DFT results

We ran r2SCAN+rVV10 on orthorhombic ordered Fe$_3$Al$_{0.5}$Ga$_{0.5}$Ge$_2$ (Immm) and found that its volume is 14 Å³/atom. Measurements on InTe (Fm-3m) find a volume of 29.22 Å³/atom (diffraction). We ran rSCAN on rock-salt InTe and found that its volume is 30 Å³/atom. In experiments on ScS (Fm-3m), the volume is 17.23 Å³/atom (diffraction). We ran SevenNet-0 (machine-learned potential) on B1 ScS and found that its volume is 18 Å³/atom. When unstrained Cu2MgSiS4 (Pmn21) is measured, the volume is 18.83 Å³/atom (293 K, diffraction). When orthorhombic Cu$_2$MgSiS$_4$ (Pmn2$_1$) (+1.5% biaxial strain in the (001) plane) is calculated with PET-MAD-S 1.6 (machine-learned potential), the volume is 19 Å³/atom. We ran GAM on monoclinic ordered Cs$_{0.25}$Rb$_{0.25}$K$_{0.5}$CdAs (C2/m) and found that its volume is 35 Å³/atom. When Cd4 Mg2 S1 Se4 Te1 (C2/m, no. 12) ((001) biaxial strain, ε = -0.75%) is calculated with N12, the volume is 22 Å³/atom. We ran HSE06 on orthorhombic Sn$_3$PbSe$_4$ (Cmmm) and found that its volume is 28 Å³/atom. Experiment gives unstrained BeO (P63mc) a volume of 6.90 Å³/atom (diffraction). When α-BeO (+1.5% biaxial strain in the (11-20) plane) is calculated with r2SCAN, the volume is 7 Å³/atom. We ran mBEEF on tetragonal InTa$_3$ (P4/mmm) and found that its volume is 18 Å³/atom. When monoclinic Ga$_2$Te$_3$ (Cm) is calculated with r2SCAN, the volume is 32 Å³/atom. In the lab, unstrained Ta2O5 (Pmmm) shows a volume of 12.73 Å³/atom (diffraction). When orthorhombic Ta$_2$O$_5$ (Pmmn) (-3% biaxial strain in the (001) plane) is calculated with r2SCAN, the volume is 13 Å³/atom. We ran PBEsol on tetragonal ZnRh$_3$Ag$_2$ (P4/mmm) and found that its volume is 14 Å³/atom. We ran r2SCAN on Ca2MgTeO6 (C2/m) and found that its volume is 12 Å³/atom. We ran r2SCAN+rVV10 on monoclinic TeCl$_3$ (Cm) and found that its volume is 29 Å³/atom. When Al2ZnSe4 (I-4) is measured, the volume is 23.58 Å³/atom (diffraction). We ran LDA on tetragonal Al$_2$ZnSe$_4$ (I$\bar{4}$2m) and found that its volume is 23 Å³/atom. When tetragonal Cr$_2$LaSi$_2$C (P4/mmm) (+1% uniaxial strain along [001]) is calculated with r2SCAN+rVV10, the volume is 14 Å³/atom. When monoclinic ZrS$_3$ (P2$_1$/m) is calculated with rVV10, the volume is 21 Å³/atom. Experiment gives CdSe (P63mc) at ambient pressure a volume of 28.05 Å³/atom (diffraction). When hexagonal CdSe (at 0.5 GPa) is calculated with PET-MAD-S 1.6 (machine-learned potential), the volume is 29 Å³/atom. We ran vdW-DF2 on trigonal ordered Na$_{0.5}$Li$_{0.5}$BeP (P$\bar{3}$m1) and found that its volume is 16 Å³/atom. We ran r2SCAN on Ti4WPd3 (P4/mmm) and found that its volume is 16 Å³/atom. When MoSiGe (P3212) is calculated with MACE-MPA-0 (machine-learned potential), the volume is 14 Å³/atom. When tetragonal CuPtCaGe$_2$ (I$\bar{4}$m2) is calculated with SevenNet-0 (machine-learned potential), the volume is 19 Å³/atom. When monoclinic Y$_2$C$_3$N$_6$ (C2/m) (-1.5% biaxial strain in the (001) plane) is calculated with LDA, the volume is 12 Å³/atom. When rhombohedral B$_5$P$_3$NSb (R3m) is calculated with PET-OMat-S (machine-learned potential), the volume is 12 Å³/atom.